Computed values

crystal & symmetry & system & functional & remark & result & measured \\
\hline
Sb2 Sr1 Zn2 & P-3m1 & external pressure of 1 GPa & GGA-PBEsol & - & volume 25.9 Å³ per atom & Sb2 Sr1 Zn2 (P-3m1) at ambient pressure: volume 27.06 Å³/atom (diffraction) \\
Nd2NiO4 & I4/mmm & - & GGA-PBE & not the ground state & lattice constant a 3.788 Å; lattice constant c 12.46 Å; density 7.640 g/cm³; mean distance to the nearest neighbour 2.100 Å & a = 3.854, c = 12.214 Å (diffraction) \\